Calculated properties

Experiment gives Nb5GaSn2 (I4/mcm) a volume of 18.13 Å³/atom (diffraction). Within PET-MAD-S 1.6 (machine-learned potential), Nb5GaSn2 in C2/c is found to have a mean atomic volume of 18 A^3/atom.

Within HISS, the (010) facet of Ba2Cu2HfS5 in C2/m (thickness t = 7.8 Å) is found to have an ionisation energy of 5.1 eV.

A neutral gallium vacancy (V_Ga) (next to 4 P) in Ga2PAs in P-4m2 (supercell of 32 atoms) was studied in DFT-r2SCAN (remark: doubtful), where its total spin moment ms of the cell equals 0.186 Bohr magnetons and its highest spin moment of any atom equals 0.022 Bohr magnetons.

Within DFT-r2SCAN, silicon-site antimony (Sb_Si) (site 2 of 3) in Y2RuIr3Si4 in C222 (on 1 of 12 sublattice sites) is found to have a length of lattice vector a of 5.919 Å, a unit cell dimension b of 5.921 Å, a unit cell dimension c of 9.653 Å, a doped-site bond distance d_avg, averaged over the 4 nearest neighbours of 2.560 Å and a change in cell volume per atom of 1.989 %.

Within rVV10, sulfur-site selenium (Se_S) in AuAg2S2 in I4/mmm (on 1 of 10 sublattice sites) is found to have a DOS within ~0.4 eV of EF of 0.241 states/eV per atom.

Within GAM, the (11-20) facet of RbScTe2 in P63/mmc (thickness t = 6.4 Å) (remark: doubtful: it includes the strain energy of another functional's geometry) is found to have a surface energy of 0.3 J/m^2.

Within DFT-r2SCAN, tungsten-site rhodium (Rh_W) in monoclinic tungsten diphosphide (on 1 of 12 sublattice sites) is found to have a ΔE_sub of 0.3 eV.

Arsenic-site chlorine (Cl_As) in WZ gallium arsenide (on 1 of 24 sublattice sites) was studied in DFT-r2SCAN, where its length of lattice vector a equals 4.017 Å, its unit cell dimension c equals 6.605 Å, its doped-site bond distance d_avg, averaged over the 4 nearest neighbours equals 2.707 Å and its change in cell volume per atom equals 1.518 %.